| crystal | symmetry | system | method | remark | mean atomic volume [Å³ per atom] | observed |
|---|---|---|---|---|---|---|
| BiInTe3 | No. 160 | - | r2SCAN+D4 | - | 33.5 | - |
| Ni7AuSn8 | No. 164 | - | DFT-HSE06 | - | 17.6 | - |
| TiMnTe4 | No. 164 | - | DFT (LDA) | - | 23.4 | - |
| Sr4Cr3O10 | No. 139 | -1.6% biaxial strain in the (001) plane | DFT-PBEsol | not the ground state | 11.5 | - |
| Y2SiMoO8 | No. 82 | - | DFT-r2SCAN | - | 11.6 | - |
| CO2 (carbon dioxide) | No. 136 | at 1 GPa | r2SCAN+rVV10 | doubtful | 12.5 | CO2 (Pa-3) at ambient pressure: volume = 14.82 Å³/atom (150 K, diffraction) |
| Ca2Fe2N3 | No. 12 | - | DFT-PBEsol | - | 12.0 | - |
| PbMoF6 | No. 166 | - | DFT-r2SCAN | - | 13.8 | - |
| TiMo3 | No. 225 | +2% biaxial strain in the (111) plane | DFT-r2SCAN | - | 15.9 | - |
| B2 CuSc | Pm-3m | - | DFT (LDA) | - | 16.0 | volume = 17.26 Å³/atom (diffraction) |
| TiZr3SSe7 | P3m1 | - | rVV10 | - | 24.8 | - |
| Be8HfZr3 | Fmmm | - | DFT-r2SCAN | - | 13.5 | - |